LaCuAuGaGe (Imm2), 1 + 1 superlattice by r2SCAN → density of states within about 0.4 eV of the Fermi energy 0.353 states/eV per atom
ZrSeHI, sheet, two layers, turned 180°, Se over H by rev-vdW-DF2 (remark: doubtful) → VBM depth below vacuum 3.2 eV
ordered Ba0.5Sr0.5Pb2 (P21/m), superlattice period 2 + 2 by HSE06 → enthalpy of formation -0.5 eV/atom
PdCuSe4 (P2/m) by HSE06 → average volume per atom 22 Å³ per atom
SrMgCoGa2 (P4/mmm) by r2SCAN (remark: doubtful) → enthalpy of formation -0.3 eV/atom
LiLa2AuO2S2 (P-4m2) by HSE06 → theoretical E_gap 2.5 eV
MgGeSb2 (I-42d) by PBEsol → enthalpy of formation 0.0 eV/atom
ordered Sn0.5Ge0.5Se2 (I-4), superlattice period 1 + 1 by r2SCAN → average volume per atom 30 Å³ per atom
Pd2NiPtSi2 (P-4m2), 1 + 1 superlattice by N12 → average volume per atom 14 Å³ per atom
LiPd2 (Fd-3m) by PBEsol → enthalpy of formation -0.2 eV/atom
2H-AgGaO2 (P63/mmc) by OFR2 → enthalpy of formation -1.3 eV/atom
Cr6CuPt (P-4m2), superlattice period 2 + 2 by SevenNet-0 (machine-learned potential) → modulus of rigidity (Hill average) 42.90 GPa, isotropic Young's modulus in the Voigt–Reuss–Hill (VRH) scheme 121.8 GPa, Hill-averaged Poisson ratio 0.419, vL (polycrystal) 5.625 km s⁻¹, aggregate shear-wave velocity VS 2.097 km s⁻¹, Debye temperature ΘD from the average sound velocity 308.3 K
FeIr4ZnGa2 (P4/mmm) by SevenNet-l3i5 (machine-learned potential) (remark: doubtful: it relaxed to a cell whose proportions differ from the given one's by over 8%) → elastic stiffness c11 282.1 GPa, elastic stiffness c12 137.8 GPa, elastic stiffness c13 169.3 GPa, elastic stiffness c33 312.4 GPa, elastic stiffness c44 56.51 GPa
IrSn2 (Fm-3m) by mBEEF → average volume per atom 21 Å³ per atom [measured: volume = 21.22 Å³/atom (diffraction)]
CrMnP2 (Pmn21) by PBEsol → magnetic moment per atom 0.3 μB/atom
NbMoIr2Co4 (Pm), 1 + 1 superlattice by LDA → theoretical E_gap 0.0 eV